{"compound": "TiTaRe4", "space_group": "F-43m", "system": "on the lattice of TiTaCr4", "method": "rev-vdW-DF2", "average DOS within approximately ±0.2 eV of the Fermi level [states/eV per atom]": 0.892}
{"compound": "La4MnPdN4", "space_group": "Cmmm", "method": "PBEsol", "remark": "doubtful: two programs disagree under PBEsol", "largest single-site spin moment (m_max) [μ_B]": 2.748}
{"compound": "Rb₂Ag₂HfS₄", "space_group": "C222", "method": "PBEsol", "static dielectric constant ε0": 9.9}
{"compound": "SrGeCl₆", "space_group": "R3̄m", "method": "PBEsol", "remark": "without LO-TO splitting", "highest Γ-point phonon frequency [cm⁻¹]": 308}
{"compound": "Cd3ZnS3Te", "space_group": "P3m1", "system": "-1% uniaxial strain along [11-20]", "method": "Stillinger-Weber (force field)", "cell volume per atom [Å^3/atom]": 25.3}
{"compound": "ScCrO4", "space_group": "Cmcm", "method": "PBEsol", "average DOS within approximately ±0.4 eV of the Fermi level [states/eV per atom]": 0.394, "degree of spin polarisation around EF [%]": 95.72, "total-energy difference E − E_I41/amd [meV per atom]": 23.93}
{"compound": "wolframite-type NiMoO4", "space_group": "P2/c", "system": "spins parallel", "method": "HSE06", "largest single-site spin moment (m_max) [μ_B]": 1.691, "experiment": "NiMoO4 (C2/m): ordered moment 1.62 μB (for Ni, 1.5 K, neutron powder diffraction)"}
{"compound": "C₂₀H₁₆Cl₄Cu₄As₄", "space_group": "P1̄", "method": "PBEsol+D3(BJ)", "calculated lowest direct band-gap energy E_dir [eV]": 1.518}
{"compound": "OsTl₂", "space_group": "Fddd", "method": "PBEsol", "ΔEf [eV/atom]": 0.91}
{"compound": "Ge2SiN4", "space_group": "I-42d", "system": "-2% uniaxial strain along [001]", "method": "TASK", "calculated lowest direct band-gap energy E_dir [eV]": 4.053}
{"compound": "Sc₂MnAg", "space_group": "P4/mmm", "method": "SevenNet-0 (machine-learned potential)", "remark": "without LO-TO splitting", "highest Γ-point phonon frequency [cm⁻¹]": 204}
{"compound": "GeSn₂Zn₃O₆", "space_group": "P4mm", "method": "rev-vdW-DF2", "direction-averaged hole mass mh (harmonic mean) [m_e]": 0.872}
{"compound": "Ta₃Pd", "space_group": "Cmmm", "system": "at 8 gigapascals", "method": "HSE06", "average DOS within approximately ±0.2 eV of the Fermi level [states/eV per atom]": 0.756, "mean carrier speed at the Fermi energy [10⁵ m/s]": 4.760}
{"compound": "Zr₄Ir₂Co", "space_group": "R3̄m", "system": "at 16 gigapascals", "method": "optPBE-vdW", "average DOS within approximately ±0.2 eV of the Fermi level [states/eV per atom]": 0.749, "degree of spin polarisation around EF [%]": 17.69, "largest single-site spin moment (m_max) [μ_B]": 0.778}
{"compound": "Au₂Al", "space_group": "C2/c", "method": "TM", "average DOS within approximately ±0.2 eV of the Fermi level [states/eV per atom]": 0.259}
{"compound": "PuNi₅", "space_group": "P6/mmm", "method": "mBEEF", "average DOS within approximately ±0.2 eV of the Fermi level [states/eV per atom]": 1.891, "degree of spin polarisation around EF [%]": 46.56, "largest single-site spin moment (m_max) [μ_B]": 4.926}
{"compound": "InGa₆As₆Sb", "space_group": "R3m", "system": "at 4 gigapascals", "method": "r2SCAN", "cell volume per atom [Å^3/atom]": 23.1}
{"compound": "powellite (calcium molybdate)", "system": "biaxial ε∥ = +1.6%, (100) plane", "method": "r2SCAN", "cell volume per atom [Å^3/atom]": 13.3, "experiment": "unstrained CaMoO4 (I41/a): volume 12.98 Å³/atom (diffraction)"}
{"compound": "La₄NbSe₂S", "space_group": "Fmmm", "method": "SevenNet-l3i5 (machine-learned potential)", "ΔEf [eV/atom]": -1.17}
{"compound": "CdZn₄Se₅", "space_group": "I4/mmm", "method": "GAM", "remark": "doubtful: it includes the strain energy of another functional's geometry", "ΔEf [eV/atom]": -0.10}
{"compound": "BaMoCl₆", "space_group": "R3̄", "method": "PBEsol", "net magnetic moment μ [μ_B/atom]": 0.25}
{"compound": "InBi₂", "space_group": "P6/mmm", "system": "+1.6% uniaxial deformation along [11̄00], cell otherwise fixed", "method": "r2SCAN", "remark": "doubtful", "mean carrier speed at the Fermi energy [10⁵ m/s]": 10.64}
{"compound": "K₂Li₂HfSe₄", "space_group": "C2/m", "method": "HISS", "calculated lowest direct band-gap energy E_dir [eV]": 2.271, "GH [GPa]": 21.22, "modulus of elasticity (Hill average) [GPa]": 52.76, "νH": 0.243, "polycrystalline longitudinal sound velocity [km s⁻¹]": 3.740, "transverse sound velocity vt of the polycrystalline aggregate [km s⁻¹]": 2.180}
{"compound": "InGa₂", "space_group": "I4/mmm", "method": "HSE06", "remark": "doubtful: it relaxed to a cell whose proportions differ from the given one's by over 8%", "cell volume per atom [Å^3/atom]": 21.2}
{"compound": "InMnGaBr₆", "space_group": "P312", "method": "PBEsol", "net magnetic moment μ [μ_B/atom]": 0.56}
{"compound": "HfO3", "space_group": "Cmcm", "system": "+0.5% biaxial strain in the (010) plane", "method": "r²SCAN+D3(BJ)", "unit-cell parameter a [angstrom]": 4.015, "b-axis lattice constant [angstrom]": 14.34, "cell length c [angstrom]": 3.224, "density ρ [g/cm^3]": 8.107, "mean NN distance [angstrom]": 1.825, "minimum first-shell distance around O [angstrom]": 1.505}
{"compound": "Y4RuNi3", "space_group": "I4/mmm", "method": "PBEsol", "ΔEf [eV/atom]": -0.34}
{"compound": "MgAlInGeO₆", "space_group": "R3", "method": "r2SCAN", "calculated lowest direct band-gap energy E_dir [eV]": 4.001}
{"compound": "Cd₄ZnSTeSe₃", "space_group": "C2", "system": "uniaxially strained by +0.8% along [010]", "method": "HSE06", "calculated energy band gap [eV]": 1.49}
{"compound": "TaNbB₄", "space_group": "P6/mmm", "method": "HSE06", "calculated energy band gap [eV]": 0.00}
{"compound": "RbAu₂PSe₄", "space_group": "I222", "system": "biaxial ε∥ = +1.5%, (001) plane", "method": "r2SCAN", "average electron effective mass [m_e]": 0.84}
{"compound": "CsAgSe", "space_group": "Cmcm", "method": "PBEsol", "cell volume per atom [Å^3/atom]": 38.8}